Computed values

La2Y3Ge4 (space group P21/c); r2SCAN; plasma frequency ωp 1.62 eV; rms Fermi velocity ⟨v_F²⟩^(1/2) 2.30 ×10⁵ m/s; figure of merit ρ0λ 48.3 ×10⁻¹⁶ Ω m²; ħω_p,min 1.00 eV; plasma frequency along the direction where it is highest 1.98 eV; resistivity–mean free path product along the best axis 34.0 ×10⁻¹⁶ Ω m²
lanthanum fluoride sulfide (space group Pnma); r2SCAN; me* 1.80 m₀
Pd2PtSn4 (space group R-3m); r2SCAN; average QTAIM charge of Pd -0.69 e; average QTAIM charge of Pt -1.01 e; average QTAIM charge of Sn 0.60 e
Nd2Co5B2 (space group Cmcm); r2SCAN; formation enthalpy -0.18 eV per atom
Ca5Sn2As6 (space group Pbam); r²SCAN+rVV10; density-of-states mass of conduction electrons 0.18 m₀; effective density of states at the conduction band edge at 300 K 1.9e+18 per cm³; CB1–CB2 separation 0.25 eV; hole eff. mass 0.39 m₀; hole DOS mass mdh 0.72 m₀; 300 K effective density of valence-band states NV 1.5e+19 per cm³
Cs2TaBr4F2 (space group C2/m); r²SCAN+rVV10; formation enthalpy -2.18 eV per atom
HoPtGe (space group Pnma); r2SCAN; ρλ along the worst axis 26.4 ×10⁻¹⁶ Ω m²
Cr4O7 (space group P-1); r²SCAN+U; electronic DOS at the Fermi energy 0.25 per eV per atom
Y2IrPt3Ge4 (space group P-4m2); r2SCAN; electronic DOS at the Fermi energy 0.44 per eV per atom
Ca2CoRh2Ir2B4 (space group Fmmm); r2SCAN; reflectance at 450 nm 45 %; reflectance at 550 nm 51 %; reflectance at 633 nm 53 %; reflectance at 650 nm 53 %
La4PBr5 (space group C2/m); r²SCAN+rVV10; V/N 32.4 Å³/atom
Nb3SiC (space group Cmcm); r2SCAN; reflectance at 450 nm 50 %; reflectance at 550 nm 53 %; reflectance at 633 nm 55 %; reflectance at 650 nm 55 %
Pd4Au3Pb (space group I4/mmm); r2SCAN; real relative permittivity (n² − k²) at 633 nm -5.8; imaginary permittivity ε″ at 633 nm 19
C5H12ClNO (space group P2_1/c); r²SCAN+rVV10; V/N 8.2 Å³/atom [expt.: volume = 8.64 Å³/atom (100 K, diffraction)]
PbTaF7 (space group P2_1/m); r2SCAN; elastic stiffness C44 23.7 GPa; elastic stiffness C55 40.0 GPa; elastic stiffness C66 21.3 GPa; elastic stiffness C15 -7.1 GPa; elastic stiffness C25 -0.5 GPa; elastic stiffness C35 12.8 GPa
NaAlSeS (space group Cc); r2SCAN; me* 0.28 m₀
Hg2P3Br (space group Pbcn); r2SCAN; number of 5d electrons per mercury atom in filled states 9.9; occupied Hg 5d band center relative to the valence band maximum -6.76 eV; number of 3p electrons per phosphorus atom in filled states 3.6; number of 4p electrons per bromine atom in filled states 5.7; occupied Br 4p band center relative to the valence band maximum -1.93 eV
FeMoF5 (space group C2/c); r²SCAN+U; magnetic moment on the iron atom 3.37 Bohr magnetons; magnetic moment on the molybdenum atom -1.73 Bohr magnetons
Bi2CuVO7 (space group P-1); r²SCAN+U; number of 3d electrons per vanadium atom in filled states 2.9; occupied V 3d band center relative to the valence band maximum -3.36 eV; number of 2p electrons per oxygen atom in filled states 4.9; occupied O 2p band center relative to the valence band maximum -2.65 eV
BiGa2O2(AsO4) (space group C2/c); r2SCAN; calculated minimum direct band gap with spin-orbit coupling 2.46 eV
Mg2NiGa6 (space group C2/m); r2SCAN; interband ε2 at 3 eV 18; interband ε2 at 5 eV 4.7
PdSi2 (space group Fm-3m); r2SCAN; V/N 16.0 Å³/atom
CsAuThSe3 (space group Cmcm); HSE06; calculated Eg 2.46 eV
Y2MnPt9 (space group P4/mmm); r2SCAN; calculated Eg 0.00 eV
SrGeOS2 (space group P212121); r2SCAN; shear modulus 20.2 GPa; E 49.7 GPa; Poisson's ratio 0.23; ρ 3.44 g/cm3; bulk modulus under hydrostatic loading 29.3 GPa; universal anisotropy factor AU 0.45 [expt.: SrGeOS2 (orthorhombic): density = 3.536 g/cm³ (calculated from X-ray cell)]
C3H5F5N2Ti (space group P-1); r²SCAN+rVV10; E_above_hull 114 meV atom⁻¹; cohesion energy 4.84 eV per atom; ρ 2.16 g/cm3
LaTiN2 (space group Pmmn); r2SCAN; interband ε2 at 0.5 eV 28; interband ε2 at 0.75 eV 15; interband ε2 at 1 eV 12; interband ε2 at 1.25 eV 12; interband ε2 at 1.5 eV 10; interband ε2 at 2 eV 5.2
Sr5PdPt (space group P21/m); r2SCAN; mean Bader basin volume V_Bader of Sr 32.3 Å3; mean Bader basin volume V_Bader of Pd 52.7 Å3; mean Bader basin volume V_Bader of Pt 53.2 Å3
Cr5Sb4 (space group I4/m); r2SCAN; plasma frequency ωp 2.50 eV; rms Fermi velocity ⟨v_F²⟩^(1/2) 3.21 ×10⁵ m/s; figure of merit ρ0λ 28.1 ×10⁻¹⁶ Ω m²; ħω_p,min 1.02 eV; plasma frequency along the direction where it is highest 4.08 eV; resistivity–mean free path product along the best axis 11.0 ×10⁻¹⁶ Ω m²
Sr2MgAu4Zn3 (space group P-4m2); r2SCAN; ratio of absorption cross-section to particle volume for a small sphere suspended in water at wavelengths of 400 to 700 nm 23 μm²/μm³; ratio of absorption cross-section to particle volume for a small sphere suspended in water at wavelengths of 700 to 1350 nm 3.3 μm²/μm³
LaY2Co6 (space group P6/mmm); r2SCAN; Vzz(La) -6.33 ×10²¹ V/m²; asymmetry parameter η of the La EFG tensor 0.00; magnitude of CQ(La) 31.5 MHz; highest nuclear quadrupole resonance frequency of lanthanum 6.76 MHz; Vzz(Y) -4.45 ×10²¹ V/m²; asymmetry parameter η of the Y EFG tensor 0.00
Ca2PtTe4O10Cl2 (space group P-1); r2SCAN; V/N 17.2 Å³/atom